First-principles data

Task: estimate the vdW-DF-C09 result for VTiCN [P4/nmm, no. 129] (remark: doubtful: it includes the strain energy of another functional's geometry).
Answer: formation energy per atom -1.4 eV per atom

Q: What does r2SCAN+SOC give for CsRb3Tl2In2Te4 [Pm]?
A: The formation energy per atom is -0.7 eV per atom.

Q: What does r2SCAN+rVV10 give for Hg4ZnS2Te3 [R3m]?
A: The formation energy per atom is -0.2 eV per atom.

Task: estimate the SG4 result for ScB4N5 [I-4m2].
Answer: formation energy per atom -1.0 eV per atom

Task: estimate the GGA-PBEsol result for Y7ScO4 [C2].
Answer: formation energy per atom -2.0 eV per atom

Q: What does r²SCAN give for IrPdSi2 [Pmn21, no. 31]?
A: The formation energy per atom is -0.7 eV per atom.

Q: What does GGA-PBEsol give for NaLi2As [R3m]?
A: The formation energy per atom is -0.5 eV per atom.

Task: estimate the r²SCAN result for HfTiCu [I4mm].
Answer: formation energy per atom -0.1 eV per atom

Task: estimate the HSE06 result for AgP3O6 [P2/m, no. 10].
Answer: formation energy per atom -1.0 eV per atom

Task: estimate the r²SCAN result for CsZnP [P63/mmc].
Answer: formation energy per atom -0.5 eV per atom

Q: What does r²SCAN give for Hf2ZrTi3Nb3Ga3 [Cmm2]?
A: The formation energy per atom is -0.3 eV per atom.

Task: estimate the PET-OMat-S (machine-learned potential) result for Cs4TlICl4 [I4/m, no. 87].
Answer: formation energy per atom -1.8 eV per atom

Q: What does r²SCAN give for PdGe (palladium monogermanide) [P4/nmm, no. 129]?
A: The formation energy per atom is -0.4 eV per atom.

Task: estimate the r²SCAN result for SnO2 [P6322].
Answer: formation energy per atom -1.4 eV per atom
Experiment gives SnO2 (cassiterite, P42/mnm) a formation enthalpy of -581 kJ/mol (298 K).

Task: estimate the r2SCAN+SOC result for HfPd [P21/m, no. 11] (remark: doubtful: it includes the strain energy of another functional's geometry).
Answer: formation energy per atom -0.7 eV per atom
In the lab, HfPd (Cmcm) shows a formation enthalpy of -134.8 kJ/mol (high-temperature mixing calorimetry at 1400 K).

Task: estimate the HSE06 result for Sr2TlGa3P4 [Cm, no. 8].
Answer: formation energy per atom -0.7 eV per atom